DFT results

Task: estimate the r2SCAN result for ordered CaZr$_{0.5}$Ti$_{0.5}$O$_3$ [P4/mmm, No. 123].
Answer: harmonic mean of the directional hole effective masses 1.459 m0

Q: What does SevenNet-0 (machine-learned potential) give for Cu$_2$AgNi [P4mm, No. 99]?
A: The ΔH$_f$ is 0.1 eV/atom.

In experiments on ZrO2 (P21/c), the volume is 11.88 Å³/atom (diffraction).
Q: What does PBEsol give for rutile-type ZrO$_2$?
A: The V/N is 13 Å^3/atom.

Task: estimate the PBE result for PbCsI$_3$ [Pm$\bar{3}$m, No. 221].
Answer: Poisson's ratio (Hill) 0.298, aggregate compressional wave velocity V$_P$ 2.336 km/s, polycrystalline shear wave velocity 1.252 km/s and θ$_D$ from elastic constants 110.9 K

Task: estimate the WC result for HfZrN2 [P4/mmm] (-1% biaxial strain in the (001) plane).
Answer: density of states within about 0.2 eV of the Fermi energy 0.303 states/eV per atom and average band velocity magnitude at E$_F$ 10.22 10⁵ m/s

Task: estimate the rev-vdW-DF2 result for MnPS$_3$ [C2/m, No. 12] (+0.5% biaxial strain in the (001) plane).
Answer: V/N 20 Å^3/atom

Task: estimate the PBEsol result for HfGe$_2$SiO$_8$ [Pmmm, No. 47] (at 7.5 GPa).
Answer: calculated smallest direct gap 1.681 eV

Task: estimate the PET-MAD-S 1.6 (machine-learned potential) result for ordered Ta$_{0.5}$Nb$_{0.5}$As$_{0.5}$P$_{0.5}$ [Imm2, No. 44].
Answer: wavenumber of the lowest-lying optical phonon at the Brillouin zone centre (negative if imaginary) 140.8 cm^-1

Task: estimate the PBE result for NaZn2Al2 [I4/mmm] (+3.6% shear strain between [001] and [110]).
Answer: density of states within about 0.2 eV of the Fermi energy 0.365 states/eV per atom

Task: estimate the PBE result for CeSrO$_3$ [P3m1, No. 156] (-1.5% biaxial strain in the (0001) plane).
Answer: wavenumber of the lowest-lying optical phonon at the Brillouin zone centre (negative if imaginary) 107.8 cm^-1, mean high-frequency relative permittivity 5.650 and long-wavelength index of refraction (isotropic average) 2.377

Task: estimate the RPBE result for ZrSrC$_4$ [C2/m, No. 12].
Answer: total density of states (TDOS) at E$_F$ 0.270 states/eV per atom

Task: estimate the PBE result for Cu$_2$AsCl [P3m1, No. 156] (+1% biaxial strain in the (0001) plane).
Answer: density of states within about 0.2 eV of the Fermi energy 0.402 states/eV per atom and average band velocity magnitude at E$_F$ 4.648 10⁵ m/s

Task: estimate the PBE+D3(BJ) result for Janus SnSSe [P3m1] (at 0.5 GPa).
Answer: wavenumber of the lowest-lying optical phonon at the Brillouin zone centre (negative if imaginary) 144.7 cm^-1

Task: estimate the r2SCAN result for TiO$_2$(B) (-2% uniaxial strain along [010]).
Answer: strain energy E$_s$ 4.002 meV per atom and uniaxial stress (tension positive) -5.150 GPa

Task: estimate the HSE06 result for ordered Mg$_{0.5}$Zn$_{0.5}$Te [P3m1, No. 156].
Answer: calculated smallest direct gap 2.092 eV

Task: estimate the PET-OMAD-S (machine-learned potential) result for GaAl2Sb3 [P3m1] (+1.2% uniaxial strain along [0001]).
Answer: wavenumber of the lowest-lying optical phonon at the Brillouin zone centre (negative if imaginary) 43.80 cm^-1